{"compound": "tetragonal TiGeSb", "space_group": "#129", "method": "DFT-PBEsol", "unit cell dimension a [Å]": 3.673, "lattice constant c [Å]": 8.139, "D_calc [g/cm³]": 7.327, "average nearest-neighbor distance ⟨d_NN⟩ [Å]": 2.717, "minimum interatomic distance [Å]": 2.597, "measured": "a = 3.702, c = 8.214 Å (295 K, diffraction)"}
{"compound": "orthorhombic LaSbTe", "space_group": "#67", "system": "point defect Nb_Sb, +0.8% biaxial strain in the (110) plane (indexed on the ordered cell), 1 in 8", "method": "DFT-PBE", "unit cell dimension a [Å]": 6.211, "lattice constant b [Å]": 6.306, "lattice constant c [Å]": 9.719, "mean distance between the dopant and its 8 nearest neighbours [Å]": 3.219, "change in cell volume per atom [%]": -0.505}
{"compound": "InGaSSe", "system": "point defect As_Se in a sheet, sublattice concentration 1/9", "method": "DFT-PBE", "unit cell dimension a [Å]": 3.825, "separation of the outermost nuclei along the surface normal [Å]": 5.318, "mean distance between the dopant and its 3 nearest neighbours [Å]": 2.645, "ΔA_atom/A_atom [%]": -1.214}
{"compound": "orthorhombic Pt₅Ga₃", "space_group": "#65", "system": "point defect Zn_Ga (next to 2 Ga and 10 Pt), sublattice concentration 1/12", "method": "DFT-r2SCAN", "unit cell dimension a [Å]": 7.456, "lattice constant b [Å]": 8.063, "lattice constant c [Å]": 3.955, "mean distance between the dopant and its 12 nearest neighbours [Å]": 2.783, "change in cell volume per atom [%]": -0.263}
{"compound": "rhombohedral Al₃InAsSb₃", "space_group": "#160", "method": "DFT-PBEsol", "unit cell dimension a [Å]": 8.654, "lattice constant c [Å]": 10.63, "D_calc [g/cm³]": 4.596, "average nearest-neighbor distance ⟨d_NN⟩ [Å]": 2.587, "minimum interatomic distance [Å]": 2.516}
{"compound": "monoclinic Sc₂GeSiO₇", "space_group": "#8", "method": "DFT-PBEsol", "unit cell dimension a [Å]": 6.477, "lattice constant b [Å]": 8.612, "lattice constant c [Å]": 4.823, "D_calc [g/cm³]": 3.824, "average nearest-neighbor distance ⟨d_NN⟩ [Å]": 1.753, "lattice angle β of the conventional cell [°]": 102.4}
{"compound": "CuAu-ordered InGaSb₂", "system": "point defect Cd_Ga, sublattice concentration 1/8", "method": "DFT-PBEsol", "unit cell dimension a [Å]": 4.473, "lattice constant c [Å]": 6.352, "mean distance between the dopant and its 4 nearest neighbours [Å]": 2.775, "change in cell volume per atom [%]": 0.741}
{"compound": "monoclinic AlNbO4", "space_group": "C2/m", "system": "N substituting for O (site 2 of 4), 1 in 32", "method": "DFT-PBE", "unit cell dimension a [Å]": 12.23, "lattice constant b [Å]": 3.801, "lattice constant c [Å]": 6.560, "mean distance between the dopant and its 4 nearest neighbours [Å]": 2.074, "change in cell volume per atom [%]": 0.378}
{"compound": "hR3-calcium disilicide", "method": "DFT-r2SCAN", "unit cell dimension a [Å]": 3.837, "lattice constant c [Å]": 15.84, "D_calc [g/cm³]": 2.373, "average nearest-neighbor distance ⟨d_NN⟩ [Å]": 2.641, "Si–neighbour distance averaged over the 3 closest atoms [Å]": 2.413, "measured": "a = 3.825, c = 15.882 Å (3-layer polytype, powder X-ray diffraction); CaSi2 (C12, R-3m): density = 2.5 g/cm³"}
{"compound": "rhombohedral MgCdZn₂O₄", "space_group": "#160", "system": "point defect N_O (next to 4 Zn), 25% N-doped, at a (0001) biaxial strain of +0.75% (ordered structure's axes)", "method": "DFT-PBE", "unit cell dimension a [Å]": 3.364, "lattice constant c [Å]": 33.12, "mean distance between the dopant and its 4 nearest neighbours [Å]": 2.020, "change in cell volume per atom [%]": 0.181}
{"compound": "BeZnO2", "space_group": "P3m1", "system": "Sb substituting for Zn (site 1 of 3), 1 in 12", "method": "DFT-PBE", "unit cell dimension a [Å]": 2.968, "lattice constant c [Å]": 15.32, "mean distance between the dopant and its 4 nearest neighbours [Å]": 2.161, "change in cell volume per atom [%]": 1.270}
{"compound": "cuprite (cuprous oxide)", "method": "DFT-r2SCAN", "unit cell dimension a [Å]": 4.247, "measured": "a = 4.25 Å"}
{"compound": "SnGeSi", "space_group": "P3m1", "system": "Bi substituting for Sn (next to 4 Si), 1 in 8", "method": "DFT-r2SCAN", "unit cell dimension a [Å]": 4.190, "lattice constant c [Å]": 10.29, "mean distance between the dopant and its 4 nearest neighbours [Å]": 2.704, "change in cell volume per atom [%]": 1.357}
{"compound": "trigonal NbWS₂Se₂", "space_group": "#156", "system": "point defect Sb_Se (next to 3 Nb), sublattice concentration 1/8", "method": "PBE+D3(BJ)", "unit cell dimension a [Å]": 3.247, "lattice constant c [Å]": 12.68, "mean distance between the dopant and its 3 nearest neighbours [Å]": 2.954, "change in cell volume per atom [%]": 0.437}
{"compound": "rhombohedral BaHfCCl", "space_group": "#160", "method": "DFT-PBE", "unit cell dimension a [Å]": 3.575, "lattice constant c [Å]": 22.70}
{"compound": "SnGeSb2Te5", "space_group": "Cm", "system": "Br substituting for Te (site 2 of 5), 1 in 20", "method": "DFT-r2SCAN", "unit cell dimension a [Å]": 13.72, "lattice constant b [Å]": 6.215, "lattice constant c [Å]": 9.738, "mean distance between the dopant and its 4 nearest neighbours [Å]": 3.166, "change in cell volume per atom [%]": 0.381}
{"compound": "Li2SbNbO6", "space_group": "R3", "method": "DFT-PBE", "unit cell dimension a [Å]": 5.187, "lattice constant c [Å]": 13.82, "D_calc [g/cm³]": 5.019, "average nearest-neighbor distance ⟨d_NN⟩ [Å]": 1.976, "Li–neighbour distance averaged over the 3 closest atoms [Å]": 2.022}
{"compound": "gallium nitride", "method": "DFT-PBE", "unit cell dimension a [Å]": 3.217, "lattice constant c [Å]": 5.240, "measured": "a = 3.18, c = 5.166 Å (hexagonal)"}
{"compound": "alpha-sodium metavanadate", "space_group": "#15", "method": "DFT-PBEsol", "unit cell dimension a [Å]": 10.65, "lattice constant b [Å]": 9.572, "lattice constant c [Å]": 5.895, "D_calc [g/cm³]": 2.862, "average nearest-neighbor distance ⟨d_NN⟩ [Å]": 1.815, "lattice angle β of the conventional cell [°]": 109.7, "measured": "a = 10.543, b = 9.458, c = 5.876 Å (powder XRD, on the paper's own axes), density = 2.91 g/cm³ (α, monoclinic, single crystal, directly measured)"}
{"compound": "titanium nitride", "system": "point defect Sn_Ti, sublattice concentration 1/16", "method": "DFT-PBE", "unit cell dimension a [Å]": 4.283, "mean distance between the dopant and its 6 nearest neighbours [Å]": 2.166, "change in cell volume per atom [%]": 2.415}
{"compound": "half-Heusler TiPtSn", "system": "point defect Sc_Ti, sublattice concentration 1/8", "method": "DFT-PBEsol", "unit cell dimension a [Å]": 6.177, "mean distance between the dopant and its 4 nearest neighbours [Å]": 2.726, "change in cell volume per atom [%]": 1.119}
{"compound": "trigonal InGa₅P₅As", "space_group": "#156", "system": "point defect Ti_Ga (site 4 of 5), Ti doping level: 5%", "method": "DFT-PBE", "unit cell dimension a [Å]": 3.980, "lattice constant c [Å]": 19.52, "mean distance between the dopant and its 4 nearest neighbours [Å]": 2.455, "change in cell volume per atom [%]": 0.422}
{"compound": "rhombohedral TiSn₃S₈", "space_group": "#166", "system": "point defect P_S (next to 2 Sn and 1 Ti), sublattice concentration 1/16", "method": "DFT-r2SCAN", "unit cell dimension a [Å]": 7.382, "lattice constant c [Å]": 17.66, "mean distance between the dopant and its 3 nearest neighbours [Å]": 2.585, "change in cell volume per atom [%]": 1.706}
{"compound": "In3GaS4", "space_group": "P3m1", "system": "Hg substituting for In (site 1 of 3), 1 in 12", "method": "PBE+D3(BJ)", "unit cell dimension a [Å]": 3.820, "lattice constant c [Å]": 15.79, "mean distance between the dopant and its 4 nearest neighbours [Å]": 2.622, "change in cell volume per atom [%]": -1.121}